Computed values

MnFe2Co4Ni5 (space group Pmmm) by MEAM (force field) => atomic volume 11.3 Å³/atom
cubic lanthanum gallate by MACE-MPA-0+D3(BJ) (machine-learned potential) => atomic volume 11.8 Å³/atom [measured: LaGaO3 (Pnma): volume 11.74 Å³/atom (diffraction)]
InBPAs (space group Pm) by DFT-LDA => atomic volume 18.4 Å³/atom
LuBa2Cu3O6 (space group P4/mmm), under biaxial strain of -1.6% in the (001) plane by PET-MAD-S 1.6 (machine-learned potential) => atomic volume 14.3 Å³/atom [measured: unstrained LuBa2Cu3O6 (P4/mmm): volume 14.55 Å³/atom (diffraction)]
lanthanum dititanate (space group Cmc2_1) by DFT (PBE) => atomic volume 13.0 Å³/atom [measured: La2Ti2O7 (P21): volume 12.65 Å³/atom (diffraction)]
CoAg3 (space group Pmmm) by EAM (force field) => atomic volume 15.6 Å³/atom
ZnHfH6 (space group R-3m), under 20 GPa pressure by PET-OMat-S (machine-learned potential) => atomic volume 5.9 Å³/atom
HfTiV2S8 (space group Cmm2) by DFT (PBE) => atomic volume 19.6 Å³/atom